Calculated properties

At the DFT-r2SCAN level, CaPb2TeO6 (C2/c) shows a volume of 14.4 A^3/atom.
At the r2SCAN+rVV10 level, bismuth sesquioxide (Bi2O3) (Pmn2_1) shows a volume of 17.0 A^3/atom. When Bi2O3 (P-421c) is measured, the volume is 16.88 Å³/atom (diffraction).
According to DFT-r2SCAN, Y2PtC (R-3m) has a volume of 19.6 A^3/atom.
At the DFT-PBE level, double perovskite LiBa2ReO6 (Fm-3m) shows a volume of 13.7 A^3/atom.
According to r2SCAN+U, Ca3Hg5Fe2O10 (Cm) has a volume of 15.8 A^3/atom.
According to r2SCAN+rVV10, Rb3TaSe5 (P6_3/m) has a volume of 30.2 A^3/atom.
According to DFT-r2SCAN, CsLiCdSe2 (I-4m2) has a volume of 28.8 A^3/atom.
At the DFT-r2SCAN level, Ra2TiTaO6 (Fm-3m) shows a volume of 13.9 A^3/atom.
At the r2SCAN+U level, K2VIO7 (P-1) shows a volume of 16.2 A^3/atom.
At the DFT-r2SCAN level, K2BaSnSe4 (I-42m) shows a volume of 31.5 A^3/atom.
According to r2SCAN+rVV10, CsNi8Bi8 (Cmmm) has a volume of 24.4 A^3/atom.
According to r2SCAN+rVV10, Al3SeS2Cl3 (Pmn21) has a volume of 24.2 A^3/atom.
According to DFT-r2SCAN, SrNi(CN)2 (I4_1/amd) has a volume of 15.8 A^3/atom.
According to HSEsol, Cs2PdI2Br4 (I4/mmm) has a volume of 35.4 A^3/atom. Experiment gives it a volume of 36.38 Å³/atom (diffraction).
According to DFT-r2SCAN, Ni2AlSi (P2_1) has a volume of 11.5 A^3/atom.
According to DFT-PBE, GaZr2AsS2 (P-4m2) has a volume of 18.0 A^3/atom.